{"compound": "Li2O", "space_group": "P42/mnm", "system": "+1.5% uniaxial strain along [100], other dimensions held", "method": "DFT-HSE06", "theoretical band gap [eV]": 5.1, "lab value": "unstrained Li2O (Fm-3m): band gap = 8.0 eV"}
{"compound": "AcK₂ScSe₄", "space_group": "P2/m", "system": "on the lattice of K2AcYSe4", "method": "DSH", "theoretical smallest direct gap [eV]": 3.565}
{"compound": "beryllium dichloride", "space_group": "I4̄2d", "method": "DFT-r2SCAN", "lowest optical phonon at the zone centre (negative if imaginary) [cm⁻¹]": 108.9, "mean lattice thermal conductivity at 300 K [W/(m K)]": 4.573, "lattice thermal conductivity across the c axis at 300 K [W/(m K)]": 4.093, "lattice thermal conductivity along the c axis at 300 K [W/(m K)]": 5.531, "mean lattice thermal conductivity at 300 K with a single isotope of each element [W/(m K)]": 4.685}
{"compound": "Ti2FeIr2PdAl2", "space_group": "P-4m2", "system": "+2% biaxial strain in the (001) plane, other dimensions held", "method": "LAK", "density of states within about 0.2 eV of the Fermi level [states/eV per atom]": 0.474, "spin polarisation near the Fermi level [%]": 7.16, "largest spin moment on one atom [μB]": 2.149}